Simulation summary

1. FeBr2 (space group P-3m1): B3LYP (remark: it relaxed far from the starting structure) spin moment of Fe 3.62 μB; vs expt.: ordered moment 4.4 μB (hexagonal, for Fe, neutron diffraction)
2. NaInSe2 (space group R-3m), on the r2SCAN structure: CAM-B3LYP computed band gap 4.27 eV
3. rock-salt cobalt monoxide: rVV10 (remark: without LO-TO splitting) top optical phonon 363 cm-1; vs expt.: highest zone-centre phonon 335.7 cm⁻¹ (rocksalt, paramagnetic, single crystal, 295 K, infrared reflectivity)
4. molybdite (molybdic oxide), at the r2SCAN+rVV10 geometry: PBEsol with ACBN0's U's computed band gap 2.82 eV; vs expt.: optical gap 3.1 eV (α, orthorhombic, powder, 298 K, approximate, UV-Vis diffuse reflectance)
5. Magnéli phase tetratitanium heptaoxide, r2SCAN+U relaxed structure: HISS computed least direct gap 2.13 eV
6. β-triniobium octabromide: r2SCAN+D4 (remark: the highest of several in any direction; with PBEsol+U's ε∞) LO phonon at Γ 301 cm⁻¹
7. Cu2CdSiS4 (space group Pmn21), on the r2SCAN structure: B3LYP computed band gap 2.64 eV; vs expt.: band gap 2.45 eV (wurtz-stannite, 300 K, indirect)
8. alpha-alane (aluminium hydride): HSE06 computed band gap 3.52 eV; vs expt.: optical gap 3.72 eV (powder, UV-vis diffuse reflectance absorption edge)
9. chalcopyrite LiGaTe2 (space group I-42d): BEEF-vdW volume 31.2 Å³/atom
10. VCo3 (space group P63/mmc): r2SCAN+D3 energy of formation -0.05 eV/atom
11. monoclinic In4P6S18 (space group No. 14): SCAN volume 23.2 Å³/atom; vs expt.: volume 22.39 Å³/atom (diffraction)
12. NaCl-type sodium iodide: OFR2 volume 32.4 Å³/atom; vs expt.: volume 33.90 Å³/atom (diffraction)